- Zr5CdPb3 (space group P63/mcm, no. 193): MACE-MPA-0 (machine-learned potential) atomic volume 23.1 Å3/atom
- post-perovskite magnesium metagermanate (space group Cmcm, no. 63), (100) in-plane biaxial strain of +2%: GLLB-SC calculated minimum vertical band gap 5.024 eV [lab value: unstrained MgGeO3 (Pbca): optical gap = 5.68 eV (polycrystal, 295 K, diffuse reflectance)]
- Co3CuAl3 (space group R3m, no. 160), [0001] axis strained uniaxially by +1.5%: GAM N(E) within ~0.2 eV of E_F 0.697 states/eV per atom, spin polarization near the Fermi level -54.99 %, maximum atom-resolved spin moment 1.898 μ_B
- Co6PtPd (space group P4/mmm, no. 123), [110] axis strained uniaxially by +1.2%: PBEsol+SOC N(E) within ~0.2 eV of E_F 1.157 states/eV per atom, maximum atom-resolved spin moment 1.773 μ_B, highest atom-resolved orbital moment m_L in absolute value 0.083 μ_B
- scandium(III) sulfide (space group Fddd, no. 70), +1.6% strain along the [001] axis, no transverse cell relaxation: DFT-r2SCAN (remark: doubtful) CBM effective mass 0.50 m0
- AuInGeSe4 (space group I-4, no. 82), in the unit cell of AgInGeSe4: DFT (LDA) calculated minimum vertical band gap 0.367 eV
- Magnéli phase V9O17: DFT-HSE06 magnetization M 0.42 μB per atom
- CoAu3In3Sn (space group Pmm2, no. 25), (010)-layered antiferromagnetic order: DFT-PBEsol magnetization M 0.00 μB per atom
- Ir2Pt2Cu3 (space group C2/m): DFT-HSE06 formation energy from the elements 0.02 eV per atom
- FePtF6 (space group P-31c): MACE-MPA-0 (machine-learned potential) minimum optical phonon frequency ω_min at the Γ point (imaginary modes negative) 23.70 1/cm
- Li2MoS4 (space group Fd-3m, no. 227): B3PW91 calculated E_g 2.04 eV
- Sc4CPb2 (space group I4/mmm, no. 139): DFT-HSE06 Hill shear modulus 50.81 GPa, Young's modulus E in the Hill approximation 126.0 GPa, stiffness matrix element C11 183.6 GPa, stiffness matrix element C12 32.87 GPa, stiffness matrix element C13 30.80 GPa, stiffness matrix element C33 172.4 GPa
- YHfZr6Cu4 (space group I4mm, no. 107): MACE-MPA-0 (machine-learned potential) stiffness matrix element C44 59.66 GPa, polycrystalline Poisson's ratio ν (Hill average) 0.312, longitudinal sound speed in the polycrystalline material 4.590 km/s, transverse sound velocity v_t of the polycrystalline aggregate 2.401 km/s, θ_D from the mean sound velocity 294.9 K
- MgSc5Mn3Ni3 (space group Imm2, no. 44): MACE-MPA-0 (machine-learned potential) atomic volume 16.5 Å3/atom
- lithium niobite (space group P63/mmc, no. 194): DFT-HSE06 unit-cell edge length a 2.889 Å, cell parameter along the c axis 10.41 Å, mass density 5.817 g/cm^3, average distance from each atom to its closest neighbor 2.113 Å, shortest O nearest-neighbour distance 2.110 Å, d_max from O to its first coordination shell 2.121 Å [lab value: a = 2.9, c = 10.46 Å (experimental value quoted from earlier work)]
- In2BiS4 (space group Imma, no. 74), [010] axis strained uniaxially by +1.5%: PET-MAD-S 1.6 (machine-learned potential) (remark: doubtful: it relaxed to a cell whose proportions differ from the given one's by over 8%) strain energy E_s 0.524 meV atom⁻¹, uniaxial normal stress (compression negative) 0.423 GPa